Formula	Space group	System	Theory	Remark	Result	lab value
GeSiN$_2$O(010) surface	Cm	thickness t = 8.9 Å	PBEsol	-	specific surface energy 1.94 J m-2	-
WMo$_2$S$_6$	-	sheet	HSE06	-	ionization potential (IP) 6.29 eV	-
MgCl2	Pmma	sheet, 3 layers	LDA	-	computed energy band gap 4.16 eV	bulk MgCl2 (R-3m): band gap 9.2 eV
SrPbF$_4$(11-20) surface	R-3m	thickness t = 6.3 Å	HSE06@PBE	-	computed minimum vertical band gap 5.971 eV	-
ScAgP$_2$S$_6$	P-31c	sheet, 1-layer	rev-vdW-DF2	-	conduction band minimum below the vacuum level 4.41 eV	-
orthorhombic tungsten semicarbide	-	neutral C-site vacancy (V$_{\mathrm{C}}$), 24-atom supercell	PBE	-	DOS near E$_F$ (about ±0.4 eV) 0.497 states/eV per atom	-
neodymium orthotantalate	P2/c	-	PBEsol	-	largest single-site spin moment (m$_{max}$) 2.811 μ_B	-
strontium hydride bromide(100) surface	P4/nmm	thickness t = 12.5 Å	PBE+D3	-	ionization potential (IP) 5.43 eV	-
indium metaphosphate	Cc	-	PBE	-	volume 13.9 Å³ per atom	volume 13.12 Å³/atom (diffraction)
beta-lithium gallium oxide	-	-	r²SCAN	-	a 5.410 Å; lattice constant b 6.355 Å; unit cell dimension c 5.010 Å	a = 5.406, c = 5.013 Å (on the paper's own axes)
Ge$_2$STe(010) surface	Cm	thickness t = 17.9 Å	PET-MAD-S 1.6 (machine-learned potential)	-	specific surface energy 0.33 J m-2	-
BiSc2InN4	P4/mmm	neutral Bi vacancy, 32-atom cell, from the pure elements	PBEsol	-	ΔE$_f$ 0.08 eV	-
Mn$_3$Sn(0001) surface	P6$_3$/mmc	thickness t = 8.5 Å	vdW-DF-C09	-	computed energy band gap 0.00 eV	-
titania(001) surface	Pnma	thickness t = 18.0 Å	LDA+U	-	computed energy band gap 2.84 eV	TiO2 (TiO2(B)): band gap 3.0 eV (n-type)
tantalum(IV) sulfide	R-3m	sheet, layer count 2	rev-vdW-DF2	-	cleaving energy 0.43 J m-2	-
gamma-MoC	P-6m2	(11-20) surface, 10.1 Å film	r²SCAN	-	E$_{vac}$ − E$_F$ 4.22 eV	MoC (phase not stated): work function 3.8 eV
Ga3TeSeS	-	sheet	PBEsol	-	conduction band minimum below the vacuum level 4.09 eV	-
Cd2SSe	Pm	neutral S vacancy (site 4 of 4), 32-atom cell	PBE	-	average outward displacement of the defect's nearest neighbors -0.217 Å; largest displacement of a host atom 0.800 Å	-
Sr$_2$ZnTeO$_6$	Fm-3m	-	revPBE	-	electron effective mass 0.25 m_0	-
CoAl$_3$(110) surface	P4/mmm	thickness t = 3.9 Å	PBEsol	-	E$_{vac}$ − E$_F$ 4.42 eV	-
In$_2$TeSe	Pmn2$_1$	sheet, layer count 2	rev-vdW-DF2	-	conduction band minimum below the vacuum level 4.67 eV	-
NiAl$_2$	P-3m1	Zn substituting for Al (Zn$_{\mathrm{Al}}$), 1-in-18 replacement	PET-OMAD-S (machine-learned potential)	-	substitution energy E$_{sub}$ 0.33 eV	-
W2MoN3	P-6m2	neutral B interstitial, under +2% of biaxial strain in the (0001) plane, 24-atom cell, from the pure elements	PBE	doubtful: it includes the strain energy of another functional's geometry	ΔE$_f$ 1.71 eV	-
Hg$_4$ZnTe$_5$	Cm	neutral Te-site vacancy (V$_{\mathrm{Te}}$) (site 1 of 5), 30-atom supercell	PBEsol	-	computed E$_{gap}$ (HOMO-LUMO) 0.000 eV	-